{"compound": "ordered Zr₀.₂₅Ti₀.₇₅Si", "space_group": "#36", "system": "nickel substitutional on silicon (site 3 of 3), 1 in 16", "method": "DFT (PBE)", "length of lattice vector a [Å]": 7.335, "unit-cell parameter b [Å]": 10.21, "lattice constant c [Å]": 6.714, "avg. dopant–NN distance (9 neighbors) [Å]": 2.581, "volumetric strain based on volume per atom [%]": -0.008}
{"compound": "lutetium nickel borocarbide (LuNi₂B₂C)", "space_group": "#139", "method": "DFT (PBE)", "average DOS within approximately ±0.2 eV of the Fermi level [states/eV per atom]": 0.495}
{"compound": "B1 In1 P2 (112̄0)", "space_group": "#156", "system": "5.4 Å film", "method": "DFT (r2SCAN)", "avg. NN distance rNN [Å]": 2.084, "vertical distance between the film's topmost and bottommost nuclei [Å]": 4.284, "shortest nearest-neighbor distance [Å]": 1.895}
{"compound": "ordered ZnTe₀.₂₅S₀.₇₅", "space_group": "#215", "method": "Stillinger-Weber (force field)", "highest zone-center phonon frequency of the computed cell [1/cm]": 441.4, "alloy formation enthalpy from the F4̄3m parent compounds ZnTe and ZnS [meV/atom]": 45.20}
{"compound": "In1 Nb1 Se2 Te2", "space_group": "#10", "system": "iodine substitutional on tellurium, 12.5% I", "method": "PBE+D3(BJ)", "average DOS within approximately ±0.4 eV of the Fermi level [states/eV per atom]": 0.404}
{"compound": "ordered Ta₀.₆Nb₀.₄C", "space_group": "#12", "system": "neutral missing niobium atom, 30-atom cell, from the pure elements", "method": "rev-vdW-DF2", "remark": "doubtful: it includes the strain energy of another functional's geometry", "ΔEf [eV]": 4.08}
{"compound": "Zn2NCl", "space_group": "P3m1", "system": "neutral Cl vacancy, under +2% of biaxial strain in the (0001) plane (on the ordered crystal's own axes), 36-atom cell", "method": "DFT (LDA)", "remark": "doubtful", "net μ_spin per cell [μ_B]": 0.000, "maximum spin magnetic moment on a single atom [μ_B]": 0.000}
{"compound": "ordered Mg₀.₂₅Zn₀.₇₅O (010)", "space_group": "#8", "system": "4.9 Å film", "method": "vdW-DF-cx", "remark": "doubtful: it includes the strain energy of another functional's geometry", "specific surface energy [J m-2]": 1.48}
{"compound": "ordered GaTe₀.₅Se₀.₅", "space_group": "#156", "system": "sheet, 2 layers", "method": "PBEsol+D3(BJ)", "remark": "doubtful", "EA [eV]": 3.79}
{"compound": "B1 Ru1 Sc1", "space_group": "#157", "system": "neutral missing ruthenium atom, 27-atom cell", "method": "DFT (PBEsol)", "average DOS within approximately ±0.4 eV of the Fermi level [states/eV per atom]": 0.592}
{"compound": "GeBi2Te4", "space_group": "R-3m", "method": "optB88-vdW", "calculated band gap [eV]": 0.55, "experimental value": "band gap 0.19 eV (trigonal)"}
{"compound": "Al1 H1 Sn1 Sr1 (112̄0)", "space_group": "#156", "system": "8.9 Å film", "method": "DFT (r2SCAN)", "vertical distance between the film's topmost and bottommost nuclei [Å]": 8.954, "shortest nearest-neighbor distance [Å]": 1.652}
{"compound": "boron nitride (BN)", "space_group": "#187", "method": "rev-vdW-DF2", "mean atomic volume [Å3/atom]": 8.8, "experimental value": "BN (F-43m): volume 5.91 Å³/atom (diffraction)"}
{"compound": "ordered MgGeCSe₀.₅S₀.₅", "space_group": "#42", "method": "rSCAN", "conduction-band effective mass [m_e]": 0.36}
{"compound": "Ge1 Pd1 Y1 (110)", "space_group": "#216", "system": "4.5 Å film", "method": "DFT (PBEsol)", "calculated band gap [eV]": 0.00}
{"compound": "As1 Ga6 P5", "space_group": "#146", "system": "silicon substitutional on gallium (site 3 of 4), 1 in 12", "method": "DFT (PBE)", "calculated largest eigenvalue gap in the neighborhood of the Fermi level [eV]": 0.844, "calculated gap between the highest occupied and lowest unoccupied levels [eV]": 0.000}
{"compound": "Ag6 As4 Na3 P2 Sc3", "space_group": "#150", "system": "neutral antisite silver on the arsenic sublattice (next to 6 Ag and 3 Na), 36-atom cell, from the pure elements", "method": "DFT (PBE)", "ΔEf [eV]": 1.09}
{"compound": "hafnium disulphide (HfS₂)", "space_group": "#186", "system": "neutral hydrogen interstitial defect, 24-atom cell, Hf-rich", "method": "DFT (PBEsol)", "remark": "doubtful: it includes the strain energy of another functional's geometry", "ΔEf [eV]": 0.64}
{"compound": "ordered Hf₀.₈Ti₀.₂N", "space_group": "#139", "system": "niobium substitutional on hafnium (site 2 of 2), 1 in 20", "method": "DFT (LDA)", "average DOS within approximately ±0.4 eV of the Fermi level [states/eV per atom]": 0.339}
{"compound": "ordered Hf₀.₅Zr₀.₅C", "space_group": "#166", "method": "DFT (PBE)", "length of lattice vector a [Å]": 3.310, "lattice constant c [Å]": 16.21, "density [g cm⁻³]": 9.514, "avg. NN distance rNN [Å]": 2.335, "shortest nearest-neighbor distance [Å]": 2.330}
{"compound": "Ga2 In1 Sb3 (100)", "space_group": "#119", "system": "8.7 Å film", "method": "PET-OMat-S (machine-learned potential)", "specific surface energy [J m-2]": 0.40}
{"compound": "Gd1 P2 Pd2 (100)", "space_group": "#139", "system": "6.2 Å film", "method": "DFT (r2SCAN)", "remark": "doubtful: it includes the strain energy of another functional's geometry", "specific surface energy [J m-2]": 1.32}
{"compound": "ordered HfSe₁.₅S₀.₅", "space_group": "#8", "system": "sheet, 3 layers", "method": "PBE+D3(BJ)", "avg. NN distance rNN [Å]": 2.605, "vertical distance between the top and bottom atoms [Å]": 15.31, "average spacing between adjacent layers [Å]": 6.040}
{"compound": "ordered Ta₀.₅Nb₀.₅C", "space_group": "#187", "method": "DFT (PBE)", "remark": "doubtful: it includes the strain energy of another functional's geometry", "formation enthalpy [eV/atom]": -0.24}
{"compound": "ordered AlP₀.₅As₀.₅", "space_group": "#26", "method": "vdW-DF", "mean atomic volume [Å3/atom]": 23.0}
{"compound": "copper indium diselenide (CuInSe₂)", "space_group": "#31", "system": "(100) facet, 6.2 Å film", "method": "PET-MAD-S 1.6 (machine-learned potential)", "specific surface energy [J m-2]": 0.38}
{"compound": "Al2 Cu1 Ir1", "system": "(110) film, about 8 Å thick, with Co for the outermost Al", "method": "DFT (PBE)", "magnetic moment [μB per atom]": 0.50}
{"compound": "Al1 B2 P3 (112̄0)", "space_group": "#156", "system": "5.1 Å film", "method": "DFT (PBEsol)", "WF [eV]": 5.36}
{"compound": "Ba2SrTi3O9", "space_group": "Amm2", "system": "neutral Ti vacancy (site 1 of 3), 30-atom cell, from the pure elements", "method": "DFT (PBEsol)", "ΔEf [eV]": 14.88}
{"compound": "InSc2N3", "space_group": "Immm", "method": "DFT (LDA)", "calculated minimum direct energy gap [eV]": 1.539}
{"compound": "Hf1 N3 Ti2 (101̄0)", "space_group": "#164", "system": "7.9 Å film", "method": "r²SCAN+SOC", "remark": "doubtful: it includes the strain energy of another functional's geometry", "specific surface energy [J m-2]": 2.72}
{"compound": "ordered Sn₀.₂₅Si₀.₇₅", "space_group": "#51", "method": "DFT (LDA)", "mean atomic volume [Å3/atom]": 22.4}